First-principles data

Crystal, Space group, Theory, Remark, Result, measured
monoclinic MnFe6Co2, C2/m, r²SCAN, -, "max. atomic moment 3.30 μB; magnetization 2.54 T; Fermi-level spin polarization magnitude 58 %; lowest energy among non-FM spin configurations, referenced to FM 54 meV per magnetic atom", -
hexagonal ordered Hf0.25Ti0.75, P6/mmm, r²SCAN, -, "max. atomic moment 0.73 μB; magnetization 0.00 T; Fermi-level spin polarization magnitude 0.00 %; lowest energy among non-FM spin configurations, referenced to FM -13.5 meV per magnetic atom", -
rhombohedral Fe3Co2Ir3, R-3m, r²SCAN, -, "max. atomic moment 3.28 μB; magnetization 1.84 T; Fermi-level spin polarization magnitude 70 %; lowest energy among non-FM spin configurations, referenced to FM 76 meV per magnetic atom", -
MnB4, P63/mmc, r²SCAN, -, "max. atomic moment 0.93 μB; magnetization 0.26 T; Fermi-level spin polarization magnitude 42 %; lowest energy among non-FM spin configurations, referenced to FM 28 meV per magnetic atom", -
BaNd2MnO5, I4/mcm, r2SCAN+U, 4f moments left out, "max. atomic moment 3.87 μB; magnetization 0.00 T; lowest energy among non-FM spin configurations, referenced to FM -14 meV per magnetic atom", -
cubic Th11Fe12C18, I-43m, r²SCAN, -, "max. atomic moment 1.99 μB; magnetization 0.00 T; Fermi-level spin polarization magnitude 0.00 %; lowest energy among non-FM spin configurations, referenced to FM -64 meV per magnetic atom", -
tetragonal Sr4ThRh4Ge4H5F, I-4m2, r²SCAN, -, max. atomic moment 0.10 μB; magnetization 0.02 T; Fermi-level spin polarization magnitude 6 %, -
monoclinic Mg4NiO5, C2/m, r2SCAN+U, the magnetic order is undecided, "max. atomic moment 1.69 μB; magnetization 0.25 T; lowest energy among non-FM spin configurations, referenced to FM 0.0 meV per magnetic atom", -
orthorhombic GdBiFe2O6, Pmn21, HSEsol, the magnetic order is undecided, "max. atomic moment 6.87 μB; magnetization 0.00 T; lowest energy among non-FM spin configurations, referenced to FM -137 meV per magnetic atom", -
monoclinic Pb2CdMn2Se3Br4, C2/m, HSEsol, -, "max. atomic moment 4.43 μB; magnetization 0.00 T; lowest energy among non-FM spin configurations, referenced to FM -27 meV per magnetic atom", -
RaNiO3, Pnma, r2SCAN+U, -, "max. atomic moment 1.37 μB; magnetization 0.00 T; lowest energy among non-FM spin configurations, referenced to FM -39 meV per magnetic atom", -
monoclinic Cr2TiO7, C2, r2SCAN+U, the magnetic order is undecided, "max. atomic moment 0.84 μB; magnetization 0.17 T; Fermi-level spin polarization magnitude 100 %; lowest energy among non-FM spin configurations, referenced to FM 0.0 meV per magnetic atom", -
L12 MnNi3, -, r²SCAN, -, max. atomic moment 3.54 μB; magnetization 1.45 T; Fermi-level spin polarization magnitude 30 %, "ordered moment 3.5 μB (for Mn, neutron diffraction), saturation magnetisation 1.11 T (Cu3Au type, ordered, annealed near 400 C, low temperature, approximate)"
monoclinic Li2CrO3, C2/c, r2SCAN+U, -, "max. atomic moment 1.57 μB; magnetization 0.00 T; lowest energy among non-FM spin configurations, referenced to FM -2 meV per magnetic atom", -
cubic ordered Ba0.375Sr0.125Ca0.5, Im-3m, r²SCAN, -, "max. atomic moment 0.02 μB; magnetization 0.01 T; Fermi-level spin polarization magnitude 8 %; lowest energy among non-FM spin configurations, referenced to FM 31 meV per magnetic atom", -
hexagonal Tl3MnO4, P63, r2SCAN+U, -, "max. atomic moment 1.56 μB; magnetization 0.14 T; lowest energy among non-FM spin configurations, referenced to FM 1 meV per magnetic atom", -